Calculated properties

GGA-PBEsol predicts that WCu₂Ni (I4/mmm, tetragonal) has a θ_D^el of 351.1 K.
DFT-LDA gives HfAuCuAl (F4̄3m, cubic) a formation energy per atom of -0.45 eV/atom.
HSE03 predicts that HfNbZnIn (P4mm, tetragonal) has a computed VBM–CBM gap of 0.00 eV.
GGA-PBEsol gives RuIrO₄ (Cmmm, orthorhombic) a formation energy per atom of -1.01 eV/atom.
PBEsol+SOC gives Ni₂CuAgC₈N₈ (Amm2, orthorhombic) (remark: doubtful: the run may have ended in a false, metastable or unconverged electronic or spin state) a magnetic moment of 0.05 μ_B/atom.
PET-OMat-S (machine-learned potential) predicts that Mg3BN3 (P4/mmm) (started as P4/mmm) has a Hill shear modulus of 54.75 GPa, a Hill-averaged Young's modulus of 141.0 GPa, a single-crystal elastic constant C11 of 243.6 GPa, a single-crystal elastic constant C12 of 27.91 GPa, a single-crystal elastic constant C13 of 56.56 GPa and a single-crystal elastic constant C33 of 226.8 GPa.
GGA-PBEsol gives ScIrAg₆ (Fm3̄m, cubic) (on the lattice of ScIrRh6) an electron-phonon resistivity at 300 K of 32.5 μΩ-cm.
GGA-PBEsol gives P₂Se₃ (P2₁/m, monoclinic) a formation energy per atom of -0.02 eV/atom.
MACE-MPA-0 (machine-learned potential) predicts that SrZrO3 (P63/mmc) has a highest phonon frequency at q = 0 for the cell used in the calculation of 845.2 cm⁻¹.
HSE predicts that Mg₂Cd₂SSe₃ (P3m1, trigonal) has a computed VBM–CBM gap of 2.29 eV.
GGA-PBEsol predicts that WAlS₄ (C2/m, monoclinic) (remark: without LO-TO splitting) has a highest-frequency Γ mode without LO–TO splitting of 437 cm⁻¹.
HSE gives Sc₂AlN₃ (Immm, orthorhombic) (-0.5% uniaxial strain along [001]) a mean atomic volume of 10.4 Å3/atom.
MS-B86bl gives WRuCoPd (Pmmm) a magnetic moment of 0.30 μ_B/atom.
r²SCAN+D3(BJ) predicts that ZrAs₂O₆F₂ (P3̄m1, trigonal) (at 4 GPa) has a mean atomic volume of 12.4 Å3/atom.
RPA@PBEsol predicts that Au2TiAl (Fm-3m) (remark: doubtful: it includes the strain energy of another functional's geometry) has a formation energy per atom of -0.46 eV/atom.
PET-OMAD-S (machine-learned potential) predicts that TiPtGe (P6₃/mmc, hexagonal) has a Hill shear modulus of 59.36 GPa, a Hill-averaged Young's modulus of 159.9 GPa, a single-crystal elastic constant C11 of 298.2 GPa, a single-crystal elastic constant C12 of 182.2 GPa, a single-crystal elastic constant C13 of 106.7 GPa and a single-crystal elastic constant C33 of 222.1 GPa.
r²SCAN predicts that AgF₂ (P2₁/c, monoclinic) (+0.5% biaxial strain in the (001) plane) (remark: without LO-TO splitting) has a highest-frequency Γ mode without LO–TO splitting of 477 cm⁻¹.
SOGGA gives BeHg₄STe₄ (Imm2, orthorhombic) a mean atomic volume of 29.4 Å3/atom.
r²SCAN-L predicts that delafossite CuAlO₂ (R3̄m, rhombohedral) (+1% biaxial strain in the (10-10) plane) has a mean atomic volume of 10.1 Å3/atom. As measured, unstrained CuAlO2 (R-3m) has a volume of 10.04 Å³/atom (diffraction).
HSE gives ZrAgGe₂ (P4/nmm, tetragonal) a single-crystal elastic constant C44 of 72.18 GPa, a Poisson's ratio ν_H in the Hill approximation of 0.263, an aggregate compressional wave velocity V_P of 5.060 km s⁻¹, a polycrystalline shear wave velocity of 2.869 km s⁻¹ and a θ_D^el of 362.7 K.
DFT-LDA predicts that L12 Ni3Fe (Pm-3m) has a mean atomic volume of 10.3 Å3/atom. In the lab, it shows a volume of 11.14 Å³/atom (diffraction).
DFT-LDA gives Zr₂AgZn (Pmm2, orthorhombic) a N(E) within ~0.2 eV of E_F of 0.802 states/eV per atom and a mean Fermi speed of 3.457 10⁵ m/s.
r²SCAN+SOC predicts that HfTiN2 (Pmma) (on the lattice of HfMoN2) has a N(E) within ~0.2 eV of E_F of 0.421 states/eV per atom.
DFT-LDA predicts that TaIrRhZn (I-4m2) has a N(E) within ~0.2 eV of E_F of 0.297 states/eV per atom and a mean Fermi speed of 7.114 10⁵ m/s.